First-principles data

Compound & Symmetry & System & experiment & Method & Volume [A^3/atom] \\
\hline
BiCuO2 & C2/c & - & - & r²SCAN+rVV10 & 17.0 \\
MgCd3Cl8 & R-3m & - & - & r²SCAN+rVV10 & 24.1 \\
PbCuI3 & R3m & - & - & r²SCAN+rVV10 & 35.6 \\
Os2FeSi & Fm-3m & - & - & DFT-r2SCAN & 12.9 \\
Na4GeO4 & P-1 & - & - & DFT-r2SCAN & 13.4 \\
Cu5Ga3S7 & Cm & spin-restricted & - & DFT-r2SCAN & 17.8 \\
Ba5Te2O11 & Immm & - & - & r²SCAN+rVV10 & 16.5 \\
O3-NaScO2 & R-3m & - & volume = 11.77 Å³/atom (diffraction) & DFT-r2SCAN & 11.6 \\
Cu2HfTe3 & C2/m & - & volume = 24.42 Å³/atom (diffraction) & r²SCAN+rVV10 & 24.5 \\
W & - & - & volume = 15.85 Å³/atom (diffraction) & DFT-PBE & 16.1 \\
ThGeTe & I4/mmm & - & - & DFT-PBEsol & 26.3 \\
TbBi2O4Cl & P4/mmm & - & volume = 16.63 Å³/atom (diffraction) & DFT-r2SCAN & 16.8 \\
ZnS & P4_2/mnm & - & ZnS (10-layer polytype, P63mc): volume = 19.76 Å³/atom (diffraction) & r²SCAN+rVV10 & 20.3 \\
NaAgO2 & C2/m & - & - & DFT-r2SCAN & 12.9 \\
Pt3AuBi8 & R-3 & - & - & r²SCAN+rVV10 & 26.1 \\
GaAlS3 & Cc & - & - & HSE06+D3 & 20.7 \\
Tl3TaS4 & I-43m & - & volume = 28.20 Å³/atom (diffraction) & r²SCAN+rVV10 & 28.0 \\
Ga15AlO16(OH)16 & P2 & - & - & DFT-r2SCAN & 7.7 \\
ThNTe & P4/nmm & - & - & r²SCAN+rVV10 & 22.3 \\
SrSF & I4/mmm & - & - & DFT-r2SCAN & 20.5 \\
Rb2MgO2 & Ibam & - & - & DFT-r2SCAN & 18.9 \\
vacancy-ordered double perovskite Rb2TeCl6 & Fm-3m & - & volume = 29.66 Å³/atom (diffraction) & DFT-r2SCAN & 30.4 \\